Computed values

* cubic La3Te4 [I-43d, No. 220]: vdW-DF-cx longitudinal velocity of sound 3.71 km/s, transverse acoustic velocity 2.02 km/s, Debye temperature 213 K; vs measured: Debye temperature 205 K (calorimetric, low-temperature heat capacity)
* CuMnO2 [C2/m]: vdW-DF-cx, Reuss's bound, as under hydrostatic pressure bulk elastic modulus 101 GPa; vs measured: bulk modulus 116 GPa (monoclinic distorted delafossite, powder, synchrotron XRD in diamond anvil cell)
* chalcostibite CuS2Sb: BLYP highest phonon frequency as q → 0 including the nonanalytic term 317 cm⁻¹
* wurtzite MgTe [P63mc]: rev-vdW-DF2 formation energy -0.9 eV atom⁻¹; vs measured: formation enthalpy -208 kJ/mol (wurtzite (B4), 298 K)
* spinel HgIn2S4: HSEsol theoretical band gap 1.5 eV; vs measured: band gap 1.64 eV (300 K, optical transmission)
* cubic Pt [Fm-3m, No. 225]: r2SCAN+D3 unit-cell edge length a 3.922 Å; vs measured: a = 3.92 Å (fcc)
* trigonal AgSe2Tl [P-31m, No. 162]: B3LYP average volume per atom 61 Å³ per atom; vs measured: volume 28.01 Å³/atom (diffraction)
* phenakite-type BeF4Li2: r2SCAN+rVV10 unit-cell edge length a 13.199 Å, c 8.824 Å; vs measured: a = 13.19, c = 8.87 Å (H1_3 type)
* AlB2-type B2Nb: PET-OMat (a learned potential that was trained on PBE), at its own relaxed structure and not DFT's average volume per atom 9 Å³ per atom
* bromellite (BeO): r2SCAN0 static εr 7; vs measured: static permittivity 6.7 (ceramic)
* NaAl11O17 [P63/mmc]: rev-vdW-DF2 C33 256 GPa, C44 37.6 GPa, C66 98.7 GPa; vs measured: C33 230 GPa (beta alumina, single crystal, optical interferometry), C44 45 GPa (beta alumina, single crystal, optical interferometry), C66 108 GPa (beta alumina, single crystal, optical interferometry)
* O'3-NaNiO2 [C2/m, No. 12]: BLYP site-resolved spin magnetic moment of Ni 0.70 μB; vs measured: ordered moment 1 μB (monoclinic Jahn-Teller distorted layered structure, powder, for Ni, neutron diffraction)
* cubic spinel Ge3N4: revPBE+D3 formation energy -0.1 eV atom⁻¹; vs measured: Ge3N4 (phase not stated): formation enthalpy -15.1 kcal/mol (298 K)
* monoclinic AlCa2O6Ta [P21/c, No. 14]: DFT-r2SCAN average volume per atom 11 Å³ per atom
* hexagonal Mn5Si3: PBE0 formation energy -0.1 eV atom⁻¹; vs measured: formation enthalpy -48 kcal/mol (D88, 298 K)
* Y2Fe14B [P42/mnm]: r2SCAN+D4 site-resolved spin magnetic moment of Y 0.39 μB, site-resolved spin magnetic moment of Fe 2.95 μB, site-resolved spin magnetic moment of B 0.24 μB; vs measured: ordered moment 1.95 μB (for Fe, 4c site, neutron diffraction)
* AgInTe2 [I-42d]: DFT-r2SCAN formation energy -0.4 eV atom⁻¹; vs measured: formation enthalpy -123 kJ/mol, or -0.3187 eV/atom
* RbClO3 [R3m]: DFT (LDA) unit-cell edge length a 5.877 Å, c 7.770 Å; vs measured: a = 6.092, c = 8.173 Å (diffraction)
* hcp Re: revPBE bulk elastic modulus 359 GPa; vs measured: bulk modulus 372 GPa (hcp)
* full-Heusler Co2FeSi: revPBE+D3 average volume per atom 11 Å³ per atom
* SrFe2As2 [I4/mmm]: optB88-vdW (remark: the same as without the splitting, since it is a metal in optB88-vdW) highest phonon frequency as q → 0 including the nonanalytic term 282 cm⁻¹
* 2-MnP4: AM05 average volume per atom 14 Å³ per atom; vs measured: volume 14.61 Å³/atom (diffraction)
* hexagonal B4Re [P63/mmc, No. 194]: r2SCANh bulk elastic modulus 332 GPa
* fluorite O2Th: r2SCANh average volume per atom 15 Å³ per atom; vs measured: volume 14.63 Å³/atom (diffraction)
* α-BLi3O3: DFT-PBE unit-cell edge length a 3.298 Å, unit-cell parameter b 9.216 Å, c 8.379 Å, β 101.48 degrees
* monoclinic Ga2S3 [Cc]: DFT-r2SCAN (remark: the highest polar mode's) Γ-point TO mode frequency 404 cm⁻¹; vs measured: Ga2S3 (γ, F-43m): zone-centre TO phonon 9.45 THz (298 K, infrared reflectivity)
* orthorhombic HfO3Sr [Pnma, No. 62], r2SCAN-optimized structure: QSGW with the vertex theoretical band gap 7.5 eV; vs measured: HfO3Sr (Pnma): band gap 6.1 eV (film, spectroscopic ellipsometry)
* cubic CdIn2S4 [Fd-3m, No. 227], r2SCAN-optimized structure: G0W0 from r2SCAN theoretical band gap 2.4 eV; vs measured: band gap 2.35 eV (single crystal, room-temperature optical absorption)
* altaite (PbTe): DFT (LDA) average volume per atom 32 Å³ per atom; vs measured: volume 33.90 Å³/atom (diffraction)
* alpha-AgGaO2 [R-3m, No. 166]: PBEsol, at 300 K with vibrations, on the crystal relaxed again in that average volume per atom 12 Å³ per atom; vs measured: AgGaO2 (Pna21): volume 13.59 Å³/atom (293 K, diffraction)
* hexagonal Rh3Th7 [P63mc, No. 186]: vdW-DF-cx formation energy -0.5 eV atom⁻¹; vs measured: formation enthalpy -757.3 kJ/mol, or -0.7849 eV/atom (hexagonal, 298 K)
* KSbSe2 [P-1]: HSEsol theoretical minimum direct band gap 2.05 eV